PET-OMat-S (machine-learned potential) predicts that Ba2Mn2Sb3Bi (space group I4mm) (+3% biaxial strain parallel to (001)) has a cell volume per atom of 32.3 A^3/atom. HSE06 hybrid DFT predicts that In8P3As5 (space group Amm2) (Amm2 order with 42% unlike pairs) has a computed direct band gap of 0.716 eV. r²SCAN+D3(BJ) gives TiSnTaS6 (space group P3m1) (under biaxial strain of +2% in the (0001) plane, other dimensions fixed) an electronic density of states near the Fermi level (within about 0.2 eV) of 0.320 states/eV per atom, an energy relative to the unstrained structure of 9.308 meV/atom and a mean in-plane normal stress in the tension-positive convention of 3.617 GPa. DFT (PBE) gives Sc3Al2N5 (space group C2/m) a static k value of 108.6. DFT (PBE) predicts that a 2D sheet of SnCdSSe (remark: doubtful: it relaxed to a cell whose proportions differ from the given one's by over 8%) has an ionization potential (IP) of 4.76 eV. PET-OMAD-S+D3(BJ) (machine-learned potential) predicts that corundum-type indium oxide (space group R-3c) (+2.4% biaxial strain parallel to (0001)) has an energy relative to the unstrained structure of 13.16 meV/atom and a mean in-plane normal stress in the tension-positive convention of 7.021 GPa. SevenNet-l3i5 (machine-learned potential) predicts that NaCuNb2O6 (space group R3) has an elastic stiffness coefficient c44 of 31.16 GPa, a ν_VRH of 0.377, a longitudinal wave velocity of the polycrystalline aggregate of 5.926 km s⁻¹, a polycrystalline transverse sound velocity of 2.631 km s⁻¹ and a Debye temperature from elastic wave velocities of 386.5 K. PET-OMat-S (machine-learned potential) predicts that SiGe (space group P63mc) has a wavenumber of the lowest-lying optical phonon at the Brillouin zone centre (negative if imaginary) of 53.96 cm^-1. PET-MAD-S 1.6 (machine-learned potential) predicts that MgZnO2 (space group R3m) (+1% biaxial strain parallel to (10-10)) has a cell volume per atom of 11.9 A^3/atom. GFN1-xTB (tight binding) gives GeSi5N8 (space group Pm) (uniaxial strain ∥ [010]: +3%) a computed direct band gap of 4.082 eV. PET-OMAD-S (machine-learned potential) gives Ag3CuAl8 (space group C222) (-0.8% biaxial strain parallel to (001)) a cell volume per atom of 16.4 A^3/atom. DFT (PBE) predicts that zirconia (space group P42/nmc) (-1.5% biaxial strain parallel to (001)) has an energy relative to the unstrained structure of 9.166 meV/atom and a mean in-plane normal stress in the tension-positive convention of -8.250 GPa. DFT (PBE) gives TiMoC (space group I-4m2) (-1% biaxial strain parallel to (001)) a cell length a of 4.224 Å, a c-axis length of 8.653 Å, a crystallographic density D_x of 6.704 g/cm^3, an average nearest-neighbour interatomic distance of 2.056 Å, a d_min(Mo–first shell) of 2.012 Å and a longest Mo bond length in the first coordination shell of 2.117 Å. non-SCC DFTB (tight binding) predicts that diamond (carbon) (-0.75% biaxial strain parallel to (111)) has a cell volume per atom of 5.6 A^3/atom. Measurements on unstrained C (Fd-3m) find a volume of 5.67 Å³/atom (293 K, diffraction). PBE+D3(BJ) gives MoWS4 (space group P-6m2) a cell volume per atom of 17.3 A^3/atom. DFT-LDA predicts that AgO4I (space group I-42m) (under biaxial strain of +1% in the (001) plane, other dimensions fixed) has a computed band gap E_g of 0.19 eV. Experiment gives unstrained AgO4I (I41/a) a band gap of 1.69 eV (direct).